Computed values

* Tl2PBi (I-42d): PET-OMAD-S (machine-learned potential) Voigt–Reuss–Hill shear modulus 13.37 GPa, VRH-averaged elastic modulus E 35.93 GPa, elastic modulus C11 49.53 GPa, elastic modulus C12 33.94 GPa, elastic modulus C13 32.49 GPa, elastic modulus C33 48.46 GPa
* monoclinic Ga4TeSe2S (Pm, monoclinic): r2SCAN+D3(BJ) cell volume per atom 25.5 A^3/atom
* rhombohedral LiLuSi2O6 (R-3, rhombohedral): DFT (PBEsol) hole effective mass (harmonic mean over directions) 1.688 m₀, Voigt–Reuss–Hill shear modulus 94.59 GPa, VRH-averaged elastic modulus E 234.4 GPa, elastic modulus C11 321.4 GPa, elastic modulus C12 76.69 GPa, elastic modulus C13 46.86 GPa
* orthorhombic intermetallic Au5Ag (Cmmm, orthorhombic), uniaxial strain ∥ [010]: +0.5%: DFT (PBEsol) DOS near EF (about ±0.2 eV) 0.276 states/eV per atom, strain energy 0.035 meV/atom, uniaxial stress (tension positive) 0.326 GPa
* orthorhombic indium aluminum antimonide (In3AlSb4) (Amm2, orthorhombic): HSE06 hybrid DFT calculated min. direct gap 0.684 eV
* tetragonal yttrium indium nitride (YInN2) (I41/amd, tetragonal): HSE06 hybrid DFT calculated min. direct gap 2.390 eV
* CuAu-ordered GaAlAs2 (P-4m2, tetragonal): r2SCAN meta-GGA calculated band gap 1.47 eV
* CsMg4PAs2 (P4/mmm): MACE-MPA-0 (machine-learned potential) (remark: without LO-TO splitting) highest-frequency Γ mode without LO–TO splitting 278 cm^-1
* tetragonal TiSiO4 (I-4, tetragonal), ε_biax = +1.5% in the (001) plane: MS-B86bl strain energy 2.316 meV/atom, mean in-plane stress σ∥ (positive = tensile) 1.280 GPa
* CsRbAu2F8 (Imm2): WC hole effective mass (harmonic mean over directions) 2.328 m₀, highest zone-center phonon frequency of the computed cell 573.5 cm^-1
* tetragonal intermetallic MnCr7 (I4/mmm, tetragonal): DFT (PBEsol) (remark: doubtful; without LO-TO splitting) highest-frequency Γ mode without LO–TO splitting 332 cm^-1
* orthorhombic intermetallic ZrNb2 (Fmmm, orthorhombic): HSE06 hybrid DFT calculated band gap 0.00 eV
* rhombohedral scandium indium aluminum nitride (ScIn2AlN4) (R3m, rhombohedral): DFT (PBEsol) E_form -0.71 eV/atom
* AlB2-type ZrB2: DFT-LDA cell volume per atom 9.9 A^3/atom; vs measured: volume = 10.18 Å³/atom (diffraction)
* monoclinic HgZn3S2Se2 (Pm, monoclinic): DFT-LDA cell volume per atom 21.6 A^3/atom
* Ga5Al3N6As2 (P3m1): MACE-MPA-0 (machine-learned potential) B0 109 GPa
* orthorhombic strontium platinum oxide (SrPtO3) (Imma, orthorhombic), +2% biaxial strain parallel to (100), zero out-of-plane strain: AM05 (remark: doubtful: the gap is so narrow that the bands may be crossed or inverted) calculated band gap 0.06 eV
* tetragonal calcium titanium iridium germanide (CaTiIr2Ge) (I-4m2, tetragonal): PET-OMat-S (machine-learned potential) E_form -0.68 eV/atom
* orthorhombic Li2GeS3 (Imm2, orthorhombic): r2SCAN meta-GGA (remark: without LO-TO splitting) highest-frequency Γ mode without LO–TO splitting 437 cm^-1
* orthorhombic GaAlB2N4 (Amm2, orthorhombic): PET-OMat-S (machine-learned potential) (remark: without LO-TO splitting) highest-frequency Γ mode without LO–TO splitting 919 cm^-1
* CaZnAl (C2/m): HSE06 hybrid DFT cell volume per atom 22.1 A^3/atom
* orthorhombic tantalum titanium carbide (TaTiC2) (Pmmn, orthorhombic): r2SCAN meta-GGA room-temperature resistivity 15.9 μΩ cm
* monoclinic Cs2ThPbSeS3 (Pm, monoclinic): r2SCAN meta-GGA static dielectric constant κ 19.6
* SrNiP (P-6m2): AM05 (remark: without LO-TO splitting) highest-frequency Γ mode without LO–TO splitting 335 cm^-1